With HSE06, we obtain for CdHgSe2 [P-4m2] (at 8 GPa) a lattice constant a of 4.197 Å, a lattice constant c of 11.78 Å, a density of 7.538 g/cm³, a mean distance to the nearest neighbour of 2.561 Å and a mean distance from the Se site to its 4 nearest neighbours of 2.564 Å.
With r2SCAN, we obtain for ordered Mg0.25Zn0.75O [Cmmm] (-2.4% uniaxial strain along [100]) a lattice constant a of 5.875 Å, a lattice constant b of 8.619 Å, a lattice constant c of 3.022 Å, a density of 6.173 g/cm³, a mean distance to the nearest neighbour of 2.104 Å and a shortest distance from O to its first shell of neighbours of 2.093 Å.
With r2SCAN, we obtain for HfTaSi [P4/nmm] a lattice constant a of 3.805 Å, a lattice constant c of 7.338 Å, a density of 12.12 g/cm³, a mean distance to the nearest neighbour of 2.718 Å and a shortest distance from Ta to another atom of 2.690 Å.
With r2SCAN, we obtain for CaMgZnAl [F-43m] (at 4.5 GPa) a lattice constant a of 6.772 Å, a density of 3.352 g/cm³, a mean distance to the nearest neighbour of 2.932 Å, a shortest distance from Zn to its first shell of neighbours of 2.932 Å, a longest distance from Zn to its first shell of neighbours of 2.932 Å and a change in volume of -7.926 %.
With r2SCAN, we obtain for LiZnP [F-43m] (-3% biaxial strain in the (111) plane) a lattice constant a of 5.611 Å, a density of 3.888 g/cm³, a mean distance to the nearest neighbour of 2.413 Å, a shortest distance from Li to its first shell of neighbours of 2.419 Å, a longest distance from Li to its first shell of neighbours of 2.461 Å and a strain normal to the (111) plane of 1.125 %. In the lab, unstrained LiZnP (F-43m) shows a = 5.76 Å.
Calculations on TeO2 [C2] with r2SCAN (remark: doubtful: two programs disagree under PBEsol) yield a lattice constant a of 7.679 Å and a shortest distance from Te to its first shell of neighbours of 1.851 Å.
Calculations on MgPb2S2Se [Immm] with HSE06 yield a lattice constant a of 4.038 Å, a lattice constant b of 5.843 Å, a lattice constant c of 12.42 Å, a density of 6.596 g/cm³ and a mean distance to the nearest neighbour of 2.807 Å.
With r2SCAN, we obtain for AlSb [F-43m] a lattice constant a of 6.177 Å, a density of 4.191 g/cm³, a mean distance to the nearest neighbour of 2.675 Å, a shortest distance from Sb to its first shell of neighbours of 2.675 Å and a longest distance from Sb to its first shell of neighbours of 2.675 Å. Experiment gives it a = 6.13 Å (zincblende, 293 K) and a density of 4.26 g/cm³ (300 K).
Calculations on LiZrRuSb [F-43m] with r2SCAN yield a lattice constant a of 6.420 Å, a density of 8.056 g/cm³ and a mean distance to the nearest neighbour of 2.780 Å.
With HSE06+D3, we obtain for SnCl3Br [Pmn21] (at 4.5 GPa) a lattice constant a of 7.095 Å, a lattice constant b of 6.233 Å, a lattice constant c of 5.877 Å, a density of 3.897 g/cm³, a mean distance to the nearest neighbour of 2.304 Å and a shortest distance from Cl to its first shell of neighbours of 2.279 Å.
With PBEsol, we obtain for Mn5Si [Cmmm] a lattice constant a of 3.868 Å, a lattice constant b of 8.481 Å, a lattice constant c of 3.873 Å, a density of 7.914 g/cm³, a mean distance to the nearest neighbour of 2.388 Å and a shortest distance from Mn to its first shell of neighbours of 2.379 Å.
With r2SCAN, we obtain for VFe3 [Pm-3m] (+0.5% uniaxial strain along [111]) (remark: doubtful) a lattice constant a of 3.623 Å, a density of 7.632 g/cm³, a mean distance to the nearest neighbour of 2.552 Å, a shortest distance from V to its first shell of neighbours of 2.552 Å, a longest distance from V to its first shell of neighbours of 2.571 Å and a mean transverse strain of -0.648 %.
Calculations on In3SbTe2 [Immm] with r2SCAN yield a lattice constant a of 4.373 Å, a lattice constant b of 6.144 Å, a lattice constant c of 13.12 Å, a density of 6.797 g/cm³, a mean distance to the nearest neighbour of 3.046 Å and a shortest distance from In to its first shell of neighbours of 3.018 Å.
With HSE06, we obtain for AgZnAsO4 [I-4] a lattice constant a of 5.046 Å, a density of 4.865 g/cm³ and a mean distance to the nearest neighbour of 1.833 Å.
Calculations on VPd7 [I4/mmm] with r2SCAN yield a lattice constant a of 3.906 Å, a lattice constant c of 15.33 Å, a density of 11.31 g/cm³, a mean distance to the nearest neighbour of 2.693 Å, a shortest distance from V to its first shell of neighbours of 2.670 Å and a longest distance from V to its first shell of neighbours of 2.762 Å.
With PBEsol, we obtain for Pt2Si3 [P63/mmc] a lattice constant a of 3.903 Å, a lattice constant c of 11.97 Å, a density of 9.973 g/cm³ and a mean distance to the nearest neighbour of 2.455 Å. In experiments on Pt2Si3 (P63/mmc), a = 3.841, c = 11.924 Å (film, X-ray diffraction).
Calculations on 4H-ZnS (+0.5% uniaxial strain along [0001]) with HSE06 yield a lattice constant a of 3.830 Å, a lattice constant c of 12.63 Å, a density of 4.033 g/cm³, a mean distance to the nearest neighbour of 2.351 Å, a shortest distance from Zn to its first shell of neighbours of 2.350 Å and a longest distance from Zn to its first shell of neighbours of 2.361 Å. When unstrained ZnS (4H, P63mc) is measured, a = 3.814, c = 12.46 Å. When unstrained ZnS (phase not stated) is measured, the density is 4.079 g/cm³ (300 K).
Calculations on TiVSn2O8 [Immm] with r2SCAN yield a lattice constant a of 6.172 Å, a lattice constant b of 6.547 Å, a lattice constant c of 6.587 Å, a density of 5.792 g/cm³ and a mean distance to the nearest neighbour of 1.960 Å.
With r2SCAN, we obtain for ordered CdSe0.5Te0.5 [P-4m2] (-1.5% uniaxial strain along [001]) a lattice constant a of 4.525 Å, a lattice constant c of 6.232 Å, a density of 5.615 g/cm³, a mean distance to the nearest neighbour of 2.717 Å, a shortest distance from Te to its first shell of neighbours of 2.812 Å and a longest distance from Te to its first shell of neighbours of 2.812 Å.
With r2SCAN, we obtain for Hf2MoPd [Fm-3m] a lattice constant a of 6.584 Å, a density of 13.02 g/cm³ and a mean distance to the nearest neighbour of 2.851 Å.
Calculations on Nb4VC2N3 [P-6m2] with r2SCAN yield a lattice constant a of 2.960 Å, a lattice constant c of 14.08 Å, a density of 7.596 g/cm³ and a mean distance to the nearest neighbour of 2.194 Å.
Calculations on SrTiPt2Al [I-4m2] with r2SCAN yield a lattice constant a of 4.200 Å, a lattice constant c of 11.47 Å, a density of 9.072 g/cm³ and a mean distance to the nearest neighbour of 2.713 Å.
Calculations on In5AlP4As2 [P3m1] (+0.8% biaxial strain in the (0001) plane) with HSE06 yield a lattice constant a of 4.197 Å, a lattice constant c of 20.43 Å, a density of 4.661 g/cm³, a mean distance to the nearest neighbour of 2.533 Å, a shortest distance from As to its first shell of neighbours of 2.536 Å and a longest distance from As to its first shell of neighbours of 2.656 Å.
With HSE06, we obtain for Mg3ZnSi2O8 [Cm] (+2% uniaxial strain along [001]) a lattice constant a of 9.342 Å, a lattice constant b of 2.751 Å, a lattice constant c of 9.603 Å, a density of 4.339 g/cm³, a mean distance to the nearest neighbour of 1.855 Å and a shortest distance from Si to its first shell of neighbours of 1.718 Å.